Experiment gives GdTaO4 (C2/c) a saturation moment per atom of 1.147 μB (powder, saturating magnetisation at 2 K and 9 T). According to SCAN+rVV10, M'-GdTaO₄ has a net magnetic moment of 1.17 μB/atom.
At the r2SCAN meta-GGA level, intermetallic FeCo₄Pd₂Pt₃ in Pmm2, No. 25 (10 GPa) shows a net magnetic moment of 1.29 μB/atom.
At the DFT-LDA level, MnRuRhGe in F-43m (-1% biaxial strain in the (001) plane) shows a net magnetic moment of 1.00 μB/atom.
According to DFT-LDA, CoAg2Cu2 in I4/mmm (-1% biaxial strain in the (001) plane) has a net magnetic moment of 0.28 μB/atom.
According to DFT (PBEsol), intermetallic Fe₆PtNi in Fm3̄m, No. 225 (+2.25% equibiaxial strain in (110), other strain components zero) (remark: doubtful) has a net magnetic moment of 2.13 μB/atom.
At the HSE06 hybrid DFT level, Ba2MnNbO6 in Fm-3m (spins ferromagnetic) shows a net magnetic moment of 0.40 μB/atom.
According to DFT-LDA, MnBeSe₂ (manganese beryllium selenide) in P4̄m2, No. 115 (up-up-down spin configuration) has a net magnetic moment of 0.42 μB/atom.
According to AM05, CuMoO₄-III has a net magnetic moment of 0.00 μB/atom.
According to DFT (PBEsol), intermetallic U₂NiZnSn₂ in P6̄m2, No. 187 has a net magnetic moment of 0.80 μB/atom.
At the DFT (PBEsol) level, Co2PdNi3 in P2/m shows a net magnetic moment of 0.95 μB/atom.
According to HSE06 hybrid DFT, Co₃Sn₂Sb (cobalt tin antimonide) in P4/mmm, No. 123 has a net magnetic moment of 0.65 μB/atom.
According to SCAN, VBiO₃ (vanadium bismuth oxide) in Pm3̄m, No. 221 (same cell size and shape as AlBiO₃) has a net magnetic moment of 0.36 μB/atom.